First-principles data

ordered Ge0.25Si0.75O2 in C2, +0.8% (001) biaxial strain
functional: DFT-PBEsol
lattice constant a: 7.172 Å
lattice constant b: 7.167 Å
lattice constant c: 7.018 Å
density: 2.623 g/cm³
mean distance to the nearest neighbour: 1.633 Å
shortest distance from Ge to its first shell of neighbours: 1.740 Å

GaPtMn2 in Pmmm, under uniaxial strain of +2% in the [010] direction
functional: DFT-PBEsol
lattice constant a: 2.733 Å
lattice constant b: 3.830 Å
lattice constant c: 5.209 Å
density: 11.41 g/cm³
mean distance to the nearest neighbour: 2.603 Å
shortest distance from Mn to its first shell of neighbours: 2.601 Å

InGa2N3 in Cm, -3% biaxial strain in the (001) plane
functional: DFT-PBEsol
lattice constant a: 16.68 Å
lattice constant b: 3.191 Å
lattice constant c: 5.473 Å
density: 6.756 g/cm³
mean distance to the nearest neighbour: 1.948 Å
shortest distance from N to its first shell of neighbours: 1.883 Å

MnK6O4 in P63mc
functional: PBE+U
lattice constant a: 8.688 Å
lattice constant c: 6.693 Å

Ti2CaBaO6 in P4/mmm
functional: DFT (r2SCAN)
lattice constant a: 3.931 Å
lattice constant c: 7.848 Å
density: 5.056 g/cm³
mean distance to the nearest neighbour: 2.107 Å

ordered Cs0.5Rb0.5I4 in Pc
functional: DFT-PBE
lattice constant a: 10.73 Å
lattice constant b: 9.131 Å
lattice constant c: 11.52 Å
density: 3.941 g/cm³
mean distance to the nearest neighbour: 3.112 Å
β of the conventional cell: 112.9 °

Mn3La2Si2 in P21/c
functional: DFT-PBE
lattice constant a: 7.487 Å
lattice constant b: 5.880 Å
lattice constant c: 12.89 Å
β of the conventional cell: 91.30 °

monoclinic H2CdO2
functional: DFT-PBEsol
lattice constant a: 6.577 Å
lattice constant b: 10.04 Å
lattice constant c: 3.433 Å
density: 4.952 g/cm³
mean distance to the nearest neighbour: 1.249 Å
β of the conventional cell: 120.0 °
experiment: b = 10.223 Å (X-ray diffraction, on the paper's own axes), density = 4814 kg/m³ (γ, 293 K)

HfZrSi2O8 in I-4m2, -4.5% biaxial strain in the (001) plane
functional: DFT-PBEsol
lattice constant a: 6.293 Å
lattice constant c: 6.188 Å
density: 6.151 g/cm³
mean distance to the nearest neighbour: 1.683 Å
shortest distance from Si to its first shell of neighbours: 1.615 Å
longest distance from Si to its first shell of neighbours: 1.616 Å

Sn8C7Ge in P3m1
functional: rev-vdW-DF2
lattice constant a: 3.633 Å
lattice constant c: 24.57 Å
density: 6.539 g/cm³
mean distance to the nearest neighbour: 2.227 Å
shortest distance from C to its first shell of neighbours: 2.197 Å
longest distance from C to its first shell of neighbours: 2.220 Å

CrTiCl6, ultrathin sheet
functional: DFT-PBEsol
lattice constant a: 6.088 Å
mean distance to the nearest neighbour: 2.351 Å
height between the outermost atoms: 2.702 Å

NaScMnO4 in Imma
functional: PBE+U
lattice constant a: 6.038 Å
lattice constant b: 6.401 Å
lattice constant c: 8.840 Å

monoclinic HfO2 in P21/c, +1.5% uniaxial strain along [100]
functional: DFT-PBE
lattice constant a: 5.245 Å
lattice constant b: 5.189 Å
lattice constant c: 5.339 Å
density: 9.779 g/cm³
mean distance to the nearest neighbour: 2.099 Å
longest distance from O to its first shell of neighbours: 2.263 Å
experiment: HfO2 (P21/c): a = 5.117, b = 5.175, c = 5.291 Å (on the paper's own axes); unstrained HfO2 (monoclinic, P21/c): density = 10.3 g/cm³ (powder)

monoclinic AlGaO3, -0.75% (001) biaxial strain
functional: DFT-PBEsol
lattice constant a: 12.02 Å
lattice constant b: 2.977 Å
lattice constant c: 5.743 Å
density: 4.806 g/cm³
mean distance to the nearest neighbour: 1.807 Å
shortest distance from Ga to its first shell of neighbours: 1.937 Å

Al3GaB2N6 in P3m1
functional: DFT-PBEsol
lattice constant a: 2.959 Å
lattice constant c: 14.47 Å
density: 3.880 g/cm³
mean distance to the nearest neighbour: 1.728 Å
shortest distance from Al to its first shell of neighbours: 1.836 Å
longest distance from Al to its first shell of neighbours: 1.894 Å

Sn3ZrS8 in R-3m, under uniaxial strain of +1.6% in the [0001] direction
functional: DFT-PBE
lattice constant a: 7.449 Å
lattice constant c: 18.54 Å
density: 3.935 g/cm³
mean distance to the nearest neighbour: 2.603 Å
shortest distance from S to its first shell of neighbours: 2.594 Å
longest distance from S to its first shell of neighbours: 2.611 Å

GeSi2N4 in P21/m, under uniaxial strain of +1% in the [001] direction
functional: DFT-PBE
lattice constant a: 7.783 Å
lattice constant b: 2.979 Å
lattice constant c: 7.897 Å
density: 3.871 g/cm³
mean distance to the nearest neighbour: 1.760 Å
shortest distance from N to its first shell of neighbours: 1.741 Å

Cr2BiYO6 in R3
functional: DFT-PBE
lattice constant a: 5.526 Å
lattice constant c: 14.35 Å
density: 6.536 g/cm³
mean distance to the nearest neighbour: 2.085 Å
shortest distance from Cr to its first shell of neighbours: 2.036 Å
longest distance from Cr to its first shell of neighbours: 2.083 Å

ZnMnTe2 in R3m
functional: DFT (LDA)
remark: not the ground state
lattice constant a: 4.274 Å
lattice constant c: 21.06 Å
density: 5.613 g/cm³
mean distance to the nearest neighbour: 2.615 Å

ordered Sn0.75Si0.25O2 in R-3
functional: DFT-PBEsol
lattice constant a: 6.907 Å
lattice constant c: 8.818 Å
density: 7.003 g/cm³
mean distance to the nearest neighbour: 1.905 Å
shortest distance from Si to its first shell of neighbours: 1.833 Å
longest distance from Si to its first shell of neighbours: 1.833 Å

In2Ga3AlN6 in P3m1
functional: DFT-PBEsol
lattice constant a: 3.279 Å
lattice constant c: 16.15 Å
density: 6.069 g/cm³
mean distance to the nearest neighbour: 1.973 Å

ordered Hf0.5Zr0.5O2 in Pc, P = 4 GPa
functional: DFT (r2SCAN)
lattice constant a: 5.074 Å
lattice constant b: 5.195 Å
lattice constant c: 5.222 Å
density: 8.152 g/cm³
mean distance to the nearest neighbour: 2.067 Å
shortest distance from O to its first shell of neighbours: 2.029 Å

MnPbSiO4 in Pnma
functional: PBE+U
lattice constant a: 11.80 Å
lattice constant b: 6.955 Å
lattice constant c: 4.999 Å

Nb2TaN3 in P-6m2, +1.5% (0001) biaxial strain
functional: DFT (r2SCAN)
lattice constant a: 2.993 Å
lattice constant c: 8.602 Å
density: 10.17 g/cm³
mean distance to the nearest neighbour: 2.242 Å
shortest distance from N to its first shell of neighbours: 2.239 Å
longest distance from N to its first shell of neighbours: 2.253 Å

Ru3SiGe4 in P3m1, -0.75% biaxial strain in the (0001) plane
functional: DFT (r2SCAN)
lattice constant a: 3.869 Å
lattice constant c: 10.82 Å
density: 7.364 g/cm³
mean distance to the nearest neighbour: 2.420 Å
shortest distance from Si to its first shell of neighbours: 2.387 Å
longest distance from Si to its first shell of neighbours: 2.578 Å

Fe2Li2F7 in Imm2
functional: PBE+U
lattice constant a: 7.469 Å
lattice constant b: 10.92 Å
lattice constant c: 6.969 Å

NbTiSr2O6 in P4/mmm
functional: DFT (r2SCAN)
lattice constant a: 5.616 Å
lattice constant c: 3.985 Å
density: 5.445 g/cm³
mean distance to the nearest neighbour: 2.148 Å
shortest distance from O to its first shell of neighbours: 1.977 Å
longest distance from O to its first shell of neighbours: 1.994 Å

MoNb5C3B3 in P3m1
functional: DFT (r2SCAN)
lattice constant a: 3.264 Å
lattice constant c: 15.05 Å
density: 7.524 g/cm³
mean distance to the nearest neighbour: 2.204 Å
longest distance from B to its first shell of neighbours: 2.654 Å

ReBaO3 in Pm-3m, +1% (111) biaxial strain
functional: DFT-PBE
lattice constant a: 4.062 Å
density: 9.206 g/cm³
mean distance to the nearest neighbour: 2.196 Å
shortest distance from Re to its first shell of neighbours: 2.031 Å
longest distance from Re to its first shell of neighbours: 2.031 Å
strain normal to the (111) plane: -0.892 %

CaAl2HfO6 in R32, at 7.5 GPa
functional: DFT (r2SCAN)
lattice constant a: 5.146 Å
lattice constant c: 12.33 Å
density: 6.493 g/cm³
mean distance to the nearest neighbour: 1.909 Å
shortest distance from O to its first shell of neighbours: 1.830 Å
longest distance from O to its first shell of neighbours: 2.026 Å

CuSe2O5 in C2/c, +0.75% biaxial strain in the (010) plane
functional: r²SCAN+D3(BJ)
remark: not the ground state
lattice constant a: 12.35 Å
lattice constant b: 4.877 Å
lattice constant c: 7.853 Å
density: 4.580 g/cm³
mean distance to the nearest neighbour: 1.732 Å
shortest distance from Se to its first shell of neighbours: 1.676 Å
experiment: CuSe2O5 (monoclinic, C2/c): a = 12.3 Å (single crystal, 6 K, single-crystal neutron diffraction, on the paper's own axes)

Cd2Sb2Te5 in P-3m1, under uniaxial strain of +1.5% in the [11-20] direction
functional: PBE+D3(BJ)
lattice constant a: 4.281 Å
density: 6.929 g/cm³
mean distance to the nearest neighbour: 2.993 Å
shortest distance from Cd to its first shell of neighbours: 2.987 Å
longest distance from Cd to its first shell of neighbours: 3.022 Å